Simulation summary

## Rb2H2Te in #15, biaxially strained by -0.8% in the (100) plane
optB86b-vdW results
calculated smallest direct gap: 2.862 eV

## MgZn3S3Se in #160, constrained to the CdZn3S3Se lattice
PBEsol results
calculated smallest direct gap: 1.895 eV

## Ga4AlSb5 in Imm2, +6.75% shear strain between [001] and [010]
B3PW91 results
calculated smallest direct gap: 0.806 eV
measured: Al0.2Ga0.8Sb (alloy, F-43m): band gap = 0.94 eV (300 K, cast ingot, p-type 8.6e17 to 2.8e18 cm-3, optical)

## Ba2BeN2 in #139
HSE06 results
calculated smallest direct gap: 1.616 eV

## CaSrSeTe in #160
HSE06 results
calculated smallest direct gap: 3.292 eV
hole conductivity effective mass (directional harmonic mean): 0.397 m0

## half-Heusler HfPtPb in #216
rSCAN results
calculated smallest direct gap: 1.184 eV

## GaAl2N3 in #44, constrained to the ScAl2N3 lattice
r2SCAN+rVV10 results
calculated smallest direct gap: 3.133 eV
measured: GaAl2N3 (alloy, P63mc): band gap = 4.87 eV (film, optical transmittance and reflectance)

## Cs2TiBr4Cl2 in #139
optB88-vdW results
calculated smallest direct gap: 1.370 eV